Y$_3$Zr$_2$N$_4$ in C2/m was studied in the RPA on formation and cohesion (on r²SCAN's orbitals), where its cohesive energy E$_{coh}$ from ACFDT-RPA equals 6.53 eV atom⁻¹.

In the lab, ZnTe (F-43m) shows a formation enthalpy of -119.2 kJ/mol (experimental value from handbooks). Within r²SCAN+rVV10, wurtzite zinc telluride in P6$_3$mc is found to have a ΔE$_f$ of -0.53 eV atom⁻¹.

Ga$_8$As$_7$N in F$\bar{4}$3m was studied in r²SCAN, where its ΔE$_f$ equals -0.34 eV atom⁻¹.

Within rev-vdW-DF2, PdThTe$_2$ in P3m1 is found to have a ρ of 7.67 g/cm³ and a decomposition energy (negative if stable) of 59 meV/atom.

Experimentally, Gd3Ni7B2 (P63/mmc) has a saturation moment per atom of 1.74 μB (4.2 K, at 7 T). Within r²SCAN, Gd3Ni7B2 in P63/mmc (remark: the magnetic order is undecided) is found to have a total magnetic moment per atom of 0.60 μB per atom.

Within PBEsol+DMFT at 600 K with a fixed double counting, paramagnetic, Zr$_3$V$_3$C in Fd$\bar{3}$m is found to have a calculated paramagnetic-phase band gap from dynamical mean-field theory of 0.0 eV, a DMFT mass enhancement 1/Z of 1.22, a DMFT electronic specific heat coefficient per formula unit of 22.0 mJ/(mol K²), a largest unscreened (instantaneous) local moment along one axis within DMFT of 1.98 μB and a largest long-lived local moment along one axis in paramagnetic DMFT of 0.54 μB.

Within r²SCAN, the (11-20) surface of Hf2Ta2Al3 in P6/mmm is found to have a work function Φ of 4.41 eV.

Within r²SCAN+rVV10, CaAgSb in Pnma is found to have a ΔE$_f$ of -0.80 eV atom⁻¹.

double perovskite Sr$_2$CaUO$_6$ was studied in r²SCAN, where its shear elastic modulus equals 52 GPa and its tensile modulus equals 134 GPa.

Within r²SCAN+rVV10, Li$_2$Ca$_2$P$_6$O$_{18}$·8H$_2$O in P$\bar{1}$ is found to have a ΔE$_f$ of -1.93 eV atom⁻¹.

Experiment gives Cr2SiO4 (Fddd) a volume of 10.89 Å³/atom (diffraction). Within r²SCAN+U, Cr2SiO4 in Fddd is found to have a mean atomic volume of 11.0 Å3/atom.

Within PBEsol+DMFT at 600 K with a fixed double counting, paramagnetic, CoZnGa in P4/nmm (double counting: fixed, bands: pbesol, kelvin: 600) is found to have a calculated paramagnetic-phase band gap from dynamical mean-field theory of 0.0 eV, a DMFT mass enhancement 1/Z of 1.76, a DMFT electronic specific heat coefficient per formula unit of 14.9 mJ/(mol K²), a largest long-lived local moment along one axis in paramagnetic DMFT of 0.37 μB and a largest unscreened (instantaneous) local moment along one axis within DMFT of 1.37 μB.

Within r²SCAN, the (010) facet of MnAlB in Cmcm is found to have a work function Φ of 3.82 eV.

The (101) facet of FeZn in P4/mmm was studied in r²SCAN, where its work function Φ equals 4.71 eV.

The (131) facet of Hf$_3$Se in Cmcm was studied in r²SCAN, where its work function Φ equals 3.80 eV.

Within r²SCAN, V5GaC2 in Amm2 is found to have a max. atomic moment of 1.40 μB, a J$_s$ of 0.00 T, an absolute DOS spin polarization at E$_F$ of 0.00 % and an E(lowest non-FM order) − E(FM) of -66 meV per magnetic atom.

Within r²SCAN, ZnBeO$_2$ in I$\bar{4}$2d is found to have a shear elastic modulus of 89 GPa and a tensile modulus of 229 GPa.

HfCoSi$_3$ in Cmmm (temperature: 300) was studied in Boltzmann equation in r²SCAN, where its mean relative phonon linewidth at 300 K (BTE, r2SCAN) equals 0.80 % and its coherence fraction κ$_C$/(κ$_P$ + κ$_C$) at 300 K from r2SCAN BTE calculations equals 1.00 %.

Within r²SCAN, Th$_2$C$_2$Sb in C2/c is found to have a total magnetic moment per atom of 0.00 μB per atom.

YBi$_3$O$_6$ in R$\bar{3}$ was studied in HSE06, where its calculated band gap equals 3.51 eV.

CsCrV$_2$O$_7$ in P2/c was studied in r²SCAN+U, where its incompressibility equals 69 GPa.

Within the RPA on formation and cohesion (on r²SCAN's orbitals), WPt$_2$ in Immm is found to have a cohesive energy E$_{coh}$ from ACFDT-RPA of 6.91 eV atom⁻¹ and a compound formation energy from RPA total energies of -0.38 eV atom⁻¹.

Within r²SCAN+DMFT at 600 K with a fixed double counting, Lu$_3$Co$_{11}$B$_4$ in P6/mmm is found to have a magnetic-ion contribution to the states at the poorer edge of the DMFT gap (0 if there is no gap or a wide band sets it) of 0.00 % and a DMFT average long-lived local moment per Co atom of 0.30 μB.

BiScTe$_3$ in R3m was studied in r²SCAN+D4, where its ρ equals 6.50 g/cm³ and its decomposition energy (negative if stable) equals 24 meV/atom.

Within HSE06, GeSi3 in P-4m2 is found to have a mean atomic volume of 20.7 Å3/atom.

In the lab, Al0.5In0.5N (alloy, wurtzite, P63mc) shows an optical gap of 2.56 eV (film, sputtered on sapphire, degenerate n-type 10^20-10^21 cm-3, Burstein-Moss shifted). InAlN$_2$ in Pna2$_1$ was studied in HSE06, where its calculated band gap equals 2.78 eV.

Within r²SCAN, the (0001) facet of ZnTi$_6$N$_4$ in P6$_3$/mmc is found to have a surface energy per unit area of 1.44 J m-2.

Within r²SCAN, the (20$\bar{2}$1) facet of HgTi$_3$N$_2$ in P6$_3$/mmc is found to have a surface energy per unit area of 1.77 J m-2.

Within r²SCAN+rVV10, the (210) facet of Cd$_5$TeS$_4$ in I$\bar{4}$ is found to have an E$_{vac}$ − E$_{VBM}$ of 6.01 eV.

LiFeAlH$_6$ in P6$_3$ was studied in PBEsol, where its shear elastic modulus equals 32 GPa and its tensile modulus equals 78 GPa.

Within r²SCAN, Y$_4$Ni$_3$Al in Pmm2 is found to have a mean atomic volume of 21.2 Å3/atom.

Within r²SCAN+U, distorted infinite-layer CaFeO$_2$ is found to have a calculated minimum direct band gap of 2.38 eV.